DFT results

Mg4SSe3 (Pm-3m) (at 3 GPa) was studied in r²SCAN, where its volume per atom equals 18.9 A^3/atom.
hexagonal scandium rhodium phosphide (Sc6RhP2) (P-62m, #189) was studied in HSE, where its volume per atom equals 19.3 A^3/atom.
Within GGA-PBEsol, trigonal La3P2S (P-3m1, #164) is found to have a volume per atom of 26.0 A^3/atom.
Measurements on ZnTe (F-43m) find a volume of 28.22 Å³/atom (diffraction). Within GGA-PBEsol, B1 ZnTe is found to have a volume per atom of 22.7 A^3/atom.
Within TM, trigonal scandium indium gallium nitride (ScInGaN3) (P3m1, #156) is found to have a volume per atom of 11.2 A^3/atom.
Within r²SCAN, hexagonal scandium nickel gallium silicide (Sc3NiGa3Si2) (P-62m, #189) is found to have a volume per atom of 16.2 A^3/atom.
Within PET-MAD-S 1.6 (machine-learned potential), monoclinic SrNa2SiS3Se (Cm, #8) is found to have a volume per atom of 23.0 A^3/atom.
Within r2SCAN+D3(BJ), orthorhombic Ta-Ga compound TaGa (Cmcm, #63) is found to have a volume per atom of 16.0 A^3/atom.
Within PET-OMAD-S (machine-learned potential), monoclinic cesium potassium indium bromide (Cs2KInBr4) (P2/m, #10) (pressurized to 3 GPa) is found to have a volume per atom of 34.8 A^3/atom.
B4 MgSe (+2.25% [1-100] uniaxial strain) was studied in ωB97X, where its volume per atom equals 26.7 A^3/atom.
Measurements on MoP (P-6m2) find a volume of 14.35 Å³/atom (diffraction). MoP (P-6m2) was studied in r²SCAN, where its volume per atom equals 14.4 A^3/atom.
InAl2N3 (I-4m2) (+1.5% uniaxial strain along [110]) was studied in GGA-PBEsol, where its volume per atom equals 12.0 A^3/atom.
Experiment gives unstrained PdTe2 (P-3m1) a volume of 23.90 Å³/atom (113 K, diffraction). CdI2-type PdTe2 (-2.25% [0001] uniaxial strain) was studied in HSE, where its volume per atom equals 24.1 A^3/atom.
Within LAK, Ti2AgCu (P4mm) is found to have a volume per atom of 16.3 A^3/atom.
CdAsP (I212121) was studied in DFT-LDA, where its volume per atom equals 22.6 A^3/atom.
Within HSE, Ba4P2O (Cmce) (-0.5% biaxial strain in the (001) plane) is found to have a volume per atom of 31.5 A^3/atom.
Within SG4, tetragonal ordered PtS0.5Se0.5 (P-4m2, #115) (-3% [110] uniaxial strain) is found to have a volume per atom of 19.6 A^3/atom.
orthorhombic cesium copper fluoride (CsCu2F3) (Immm, #71) was studied in PET-MAD-S 1.6 (machine-learned potential) (remark: doubtful: it relaxed to a cell whose proportions differ from the given one's by over 8%), where its volume per atom equals 16.6 A^3/atom.
Within GGA-PBEsol, monoclinic ordered Na0.5Li0.5MgI3 (Cm, #8) is found to have a volume per atom of 36.2 A^3/atom.
Within SevenNet-0 (machine-learned potential), tetragonal Rh-Pt-Au-Zn compound Rh3Pt3Au2Zn4 (I4/mmm, #139) (-1.6% [001] uniaxial strain) is found to have a volume per atom of 15.1 A^3/atom.
trigonal ordered W0.5Mo0.5Se1.5Te0.5 (P3m1, #156) was studied in HSE06+D3(BJ), where its volume per atom equals 19.8 A^3/atom.
orthorhombic KBa2AsO5 (Immm, #71) was studied in GGA-PBEsol, where its volume per atom equals 15.9 A^3/atom.
tetragonal Pd-Cu-In compound Pd4CuIn3 (P4/mmm, #123) was studied in PET-MAD-S 1.6 (machine-learned potential), where its volume per atom equals 16.4 A^3/atom.
ScZr2MgN (P4/mmm) was studied in SG4, where its volume per atom equals 17.9 A^3/atom.
Within GGA-PBEsol, CsHSe (Ama2) is found to have a volume per atom of 31.4 A^3/atom.
Within HSE, tetragonal mercury tin arsenide (HgSnAs2) (I-42d, #122) is found to have a volume per atom of 28.4 A^3/atom.
tetragonal Sr2Fe2OS2Cl2 (I4/mmm, #139) was studied in GGA-PBEsol, where its volume per atom equals 18.5 A^3/atom.
orthorhombic Nb-Cu-Ni compound NbCuNi6 (Cmmm, #65) (-1% isotropic strain within the (001) plane) was studied in PET-OMAD-S (machine-learned potential), where its volume per atom equals 11.1 A^3/atom.
When Ta2Co (I4/mcm) is measured, the volume is 15.49 Å³/atom (diffraction). Within HSEsol, Ta2Co (I4/mcm) is found to have a volume per atom of 14.9 A^3/atom.
Within HSE, trigonal Zr4Sn2CN (P-3m1, #164) is found to have a volume per atom of 17.5 A^3/atom.
Within r2SCAN+rVV10, monoclinic ordered Ba2Sn0.5Si0.5O4 (Pm, #6) is found to have a volume per atom of 18.1 A^3/atom.
As measured, unstrained Y2C (R-3m) has a volume of 22.71 Å³/atom (diffraction). Y2C electride (-1.6% isotropic strain within the (0001) plane) was studied in r²SCAN, where its volume per atom equals 22.6 A^3/atom.